Simulation summary

Q: What does DFT (LDA) give for RuSi [P6_3/mmc, no. 194] (from an initial WZ structure)?
A: The ΔE relative to P213 is 701.8 meV per atom.

Task: estimate the PW91 result for Al2NiRh [P4/mmm, no. 123].
Answer: c13 151.1 GPa, c33 233.7 GPa and c44 114.2 GPa

Q: What does optB88-vdW give for AgAl3 [Pm-3m, no. 221]?
A: The lowest optical phonon frequency at Γ (imaginary shown as negative) is 60.34 cm-1.

Task: estimate the DFT (PBEsol) result for BiFeO3 [R3c] (+1.5% biaxial strain in the (0001) plane, other dimensions held) (remark: not the ground state).
Answer: average nearest-neighbor distance 2.045 Å, shortest center-to-vertex distance in the Bi coordination polyhedron 2.361 Å and first-shell Bi bond distance (max.) 2.462 Å

Q: What does PET-OMAD-S (machine-learned potential) give for Al4As3P [P-43m]?
A: The Vickers hardness predicted by an empirical model is 5.624 GPa, the longitudinal acoustic velocity (polycrystalline average) is 5.959 km s⁻¹, the transverse sound velocity v_t of the polycrystalline aggregate is 3.313 km s⁻¹ and the θ_D^el is 390.6 K.

Task: estimate the MACE-MPA-0+D3(BJ) (machine-learned potential) result for AlGa2InO6 [R3, no. 146].
Answer: mean atomic volume 10.2 Å3/atom

Q: What does B3LYP give for O6Si2Ti [C2, no. 5] (uniaxial [010] strain of +2%, laterally clamped)?
A: The theoretical band-gap energy is 6.38 eV.

Q: What does HSEsol give for Mg3ZnO4 [C2/m]?
A: The theoretical band-gap energy is 5.00 eV.

Task: estimate the DFT (PBEsol) result for ordered Zr0.5Ti0.5Si2 [C2/m, no. 12] ((100) biaxial strain, ε = +1.6%).
Answer: first-shell Si bond distance (max.) 2.880 Å and strain perpendicular to the (100) plane -1.137 %

Task: estimate the optB88-vdW result for FeNi [P-6m2, no. 187].
Answer: mean atomic volume 11.2 Å3/atom
Measurements on FeNi (P4/mmm) find a volume of 11.49 Å³/atom (diffraction).

Q: What does GW (G₀W₀@PBE) give for alpha-AlLiO2 (-1.5% uniaxial deformation along [0001])?
A: The theoretical band-gap energy is 8.99 eV.

Q: What does PBE0@PBE give for cubic BiLi3 ((001) biaxial strain, ε = -1.2%)?
A: The theoretical band-gap energy is 1.42 eV.
In the lab, unstrained BiLi3 (Fm-3m) shows a band gap of 0.7 eV (thermal gap).